Computed values

formula & symmetry & system & functional & remark & calculated bandgap [eV] & observed \\
\hline
wurtzite gallium monophosphide & - & +1.5% (0001) biaxial strain & GW (G₀W₀@PBE) & - & 1.85 & GaP (P63mc): band gap = 2.19 eV (nanostructure, film, 10 K, photoluminescence excitation) \\
demicheleite-(Br) (bismuth thiobromide) & - & +1.5% (100) biaxial strain & HSE06@PBE & - & 2.55 & unstrained BiSBr (Pnma): optical gap = 1.96 eV (optical absorption) \\
Al$_2$GaInO$_6$ & Cm & biaxial ε$_∥$ = -0.5%, (001) plane & HSE06@PBE & - & 4.53 & - \\
FeRu & No. 227 & - & DFT-PBEsol & not the ground state & 0.00 & - \\
L12 Cu$_{3}$Au & No. 221 & - & DFT (LDA) & - & 0.00 & band gap = 0 eV (a metal, no gap) \\
NaMgP & P63mc & - & GW (G₀W₀@LDA) & - & 1.64 & - \\
CdSnSe$_{2}$ & No. 187 & at the lattice parameters of CdSnS$_{2}$ & DFT-HSE06 & - & 0.00 & - \\
GaAlAs2 & P3m1 & - & PBEsol0 & - & 2.00 & - \\
In5AlP6 & P-4m2 & - & GW (G₀W₀@PBEsol) & - & 1.51 & - \\
CdSnI$_{4}$ & - & free-standing 2D crystal & DFT-HSE06 & - & 2.73 & - \\
RuCuAl$_{2}$ & No. 123 & ε$_{biax}$ = -3% in the (100) plane, all other strains zero & DFT-PBEsol & - & 0.00 & - \\
AlTaO4 & Cmmm & +2% biaxial strain in the (100) plane, other dimensions held & DFT-PBEsol & - & 1.94 & - \\